Al1 N2 Y1 (space group P3m1) by PET-OMat-S+D3(BJ) (machine-learned potential) → formation energy from the elements -1.4 eV/atom
C1 Si9 (space group R3m) by PET-MAD-S 1.6 (machine-learned potential) → formation energy from the elements 0.2 eV/atom
C1 Cr3 P1 (space group Cmcm) by PBE → formation energy from the elements -0.3 eV/atom
Sn2Si4C5Ge (space group P3m1) by SevenNet-0 (machine-learned potential) (remark: doubtful: it includes the strain energy of another functional's geometry) → formation energy from the elements 0.2 eV/atom
ZrVN2 (space group Imm2) by PET-OMat-S (machine-learned potential) → formation energy from the elements -1.2 eV/atom
Mo7 Ti1 (space group P2/m) by SevenNet-0 (machine-learned potential) → formation energy from the elements -0.1 eV/atom
LuTbFe4 (space group F-43m) by SevenNet-0 (machine-learned potential) → formation energy from the elements -0.2 eV/atom
Ga3 Ge1 S7 Sb1 (space group P3m1) by r2SCAN (remark: doubtful: it includes the strain energy of another functional's geometry) → formation energy from the elements -0.5 eV/atom
alpha-SnO, input structure in space group P4/nmm by MACE-MPA-0 (machine-learned potential) (remark: doubtful: it includes the strain energy of another functional's geometry) → formation energy from the elements -1.4 eV/atom [measured: formation enthalpy = -285.8 kJ/mol (298 K)]
In8N5P3 (space group P3m1) by PBEsol (remark: doubtful: it includes the strain energy of another functional's geometry) → formation energy from the elements 0.1 eV/atom
Ge4 S1 Se1 Te2 (space group Pmm2) by PBE → formation energy from the elements -0.1 eV/atom
Mo1 Te2, two-dimensional (2D) nanosheet by revPBE+SOC → formation energy from the elements -0.3 eV/atom
Br4 P4 V5 (space group Cm) by MACE-MPA-0 (machine-learned potential) → formation energy from the elements -0.5 eV/atom
ScGaSb2 (space group P3m1) by LDA → formation energy from the elements -0.2 eV/atom
Pb2TeS (space group R-3m) by LDA → formation energy from the elements -0.5 eV/atom
Hg1 Mn1 Te2 (space group P-3m1) by LDA (remark: doubtful: it relaxed to a cell whose proportions differ from the given one's by over 8%) → formation energy from the elements 0.0 eV/atom
Ni2 W3 (space group I4/mmm) by PBE → formation energy from the elements 0.0 eV/atom
Pb2 S1 Se1, two-dimensional (2D) nanosheet by LDA → formation energy from the elements -0.4 eV/atom
Nb1 O4 Zr1 (space group P-4m2) by MACE-MPA-0 (machine-learned potential) → formation energy from the elements -3.0 eV/atom
Al2 Ga1 In2 P5 (space group R3m) by PBE (remark: doubtful: it includes the strain energy of another functional's geometry) → formation energy from the elements -0.4 eV/atom
Mo1 Si4 V1 (space group C2/m) by SevenNet-0 (machine-learned potential) → formation energy from the elements -0.5 eV/atom
Nb1 O5 Sb1 (space group Cc) by r2SCAN (remark: doubtful: it includes the strain energy of another functional's geometry) → formation energy from the elements -2.2 eV/atom
Ag5 In3 O4 (space group C2/m) by MACE-MPA-0 (machine-learned potential) → formation energy from the elements -0.3 eV/atom
Al2 La1 Lu1 O6 (space group Fm-3m) by r2SCAN (remark: doubtful: it includes the strain energy of another functional's geometry) → formation energy from the elements -3.6 eV/atom
Ba2 Bi1 O6 Ta1 (space group P4/mmm) by SevenNet-0 (machine-learned potential) → formation energy from the elements -2.4 eV/atom
Be3 O4 Zn1 (space group Amm2) by PBEsol (remark: doubtful: it includes the strain energy of another functional's geometry) → formation energy from the elements -2.4 eV/atom
Ir1 Si4 Ti3 (space group Pm) by r2SCAN+rVV10 (remark: doubtful: it includes the strain energy of another functional's geometry) → formation energy from the elements -0.7 eV/atom
O4 Ti1 V1 (space group I-4m2) by PBE → formation energy from the elements -2.7 eV/atom
Mn2STe (space group Pm) by PBE (remark: doubtful: it includes the strain energy of another functional's geometry) → formation energy from the elements -0.3 eV/atom
Ba1 O2 Pb1 (space group Pma2) by PBEsol → formation energy from the elements -1.9 eV/atom
Gd1 Ir2 Si1 (space group Pnma) by PBE+U → formation energy from the elements -0.8 eV/atom
tetragonal ZrAl3 by PET-OMAD-S (machine-learned potential) → formation energy from the elements -0.5 eV/atom [measured: formation enthalpy = -0.5348 eV/atom (D023 tetragonal (tI16), 298 K, solution calorimetry in liquid Al)]